First-principles data

Formula  Symmetry  System  Method  Remark  Result  observed
cesium gadolinium cadmium selenide (CsGdCdSe3)  No. 63  -  vdW-DF2  -  lattice constant a 4.449 Å; lattice constant b 16.315 Å; lattice constant c 11.591 Å  a = 4.278, b = 15.832, c = 11.155 Å (153 K, diffraction, on the paper's own axes)
K2EuSiSe5  No. 14  -  DFT-PBEsol  -  lattice constant a 11.570 Å; lattice constant b 9.756 Å; lattice constant c 8.746 Å; cell angle β 90.53 degrees  -
lithium trihydrogen selenite  No. 7  -  BLYP  it relaxed far from the starting structure  lattice constant a 5.644 Å; lattice constant b 9.352 Å; lattice constant c 7.336 Å; cell angle β 123.25 degrees  -
niningerite (magnesium sulphide)  -  -  DFT-HSE06  -  volume 17.5 Å³/atom  volume = 17.61 Å³/atom (diffraction)
HgCr2Se4  Fd-3m  -  r2SCAN+D4  -  net magnetic moment 0.86 μB/atom  saturation moment per atom = 0.806 μB (spinel)
CsVO3  Pbcm  -  optB88-vdW  -  volume 19.1 Å³/atom  volume = 19.11 Å³/atom (diffraction)
CaSnO3  Pnma  -  revPBE+D3  -  lattice constant a 5.716 Å; lattice constant b 7.934 Å; lattice constant c 5.535 Å  a = 3.93 Å (perovskite, cubic perovskite cell, on the paper's own axes)
B11 TiAg  -  -  DFT-HSE06  -  lattice constant a 2.885 Å; lattice constant c 8.321 Å  a = 4.11 Å (tP4)
Magnéli phase W10O29  -  -  PBE+U  -  spin moment of W 0.51 μB  -
B2 YIr  Pm-3m  -  DFT-r2SCAN  -  lattice constant a 3.417 Å  a = 3.4 Å
Ca3Ga3TaSi2O14  P321  -  revPBE+D3  -  volume 12.5 Å³/atom  volume = 12.35 Å³/atom (diffraction)
rutile-type zinc difluoride  -  -  DFT-HSE06  -  elastic constant C33 199 GPa; elastic constant C44 37.2 GPa; elastic constant C66 81.2 GPa  C33 = 192.2 GPa, C44 = 39.5 GPa, C66 = 80.7 GPa
layered perovskite distrontium ruthenate  -  -  r2SCAN+rVV10  -  bulk modulus 149 GPa  -
β-magnesium molybdate  No. 12  -  MS2  -  formation energy -2.33 eV/atom  formation enthalpy = -1400.1 kJ/mol, or -2.4185 eV/atom (298 K)
tantalum germanide (Ta5Ge3)  No. 140  -  DFT-r2SCAN  -  formation energy -0.41 eV/atom  -
Cs2SnP2Se6  No. 14  on the r2SCAN+rVV10 structure  CAM-B3LYP  -  calculated least direct gap 5.41 eV  band gap = 2.06 eV (monoclinic)
caesium chromate  No. 62  -  rev-vdW-DF2  -  volume 21.0 Å³/atom  volume = 20.71 Å³/atom (diffraction)
Cs2In2(Te4O10)(TeO3)2  No. 2  on the r2SCAN structure  QSGW with the vertex  -  calculated least direct gap 5.90 eV  -
MnP-type cobalt monophosphide  -  -  revPBE+D3  -  volume 10.8 Å³/atom  volume = 11.66 Å³/atom (diffraction)
Rb3Nb2AsSe11  No. 9  -  DFT-HSE06  -  formation energy -0.84 eV/atom  -
La3Te4  I-43d  -  rev-vdW-DF2  -  formation energy -1.64 eV/atom  -
copper cadmium titanium oxide (Cu3CdTi4O12)  No. 204  on the r2SCAN+rVV10 structure  DFT-HSE06  on the structure from r²SCAN+rVV10  electronic permittivity 6.00  -
Heusler Ni2ZrSn  -  -  optB86b-vdW  -  formation energy -0.54 eV/atom  -
rhombohedral silver tantalate  No. 161  on the r2SCAN structure  PBEsol with ACBN0's U's  -  calculated band gap 2.92 eV  -